Computed values

[LDA] orthorhombic CrZr2N3 (space group Immm, no. 71): DOS within ~0.2 eV of E_F = 0.311 states/eV per atom, degree of spin polarisation around E_F = -7.67 %, max. atomic spin moment m_s = 2.750 Bohr magnetons
[PBEsol] AuAg2In (space group I-4m2), (100) surface, 6.3 Å film: DOS within ~0.2 eV of E_F = 0.314 states/eV per atom
[LDA] AlB2-type TaB2 (space group P6/mmm): DOS within ~0.2 eV of E_F = 0.320 states/eV per atom, mean magnitude of the group velocity on the Fermi surface = 9.057 10⁵ m/s
[r2SCAN+SOC] ErIr2Si2 (space group I4/mmm): DOS within ~0.2 eV of E_F = 0.508 states/eV per atom, max. atomic spin moment m_s = 2.692 Bohr magnetons, largest magnitude of the atomic orbital moment μ_L = 1.020 Bohr magnetons; vs experiment: ordered moment 8.76 μB (for Er, neutron diffraction and Mössbauer study)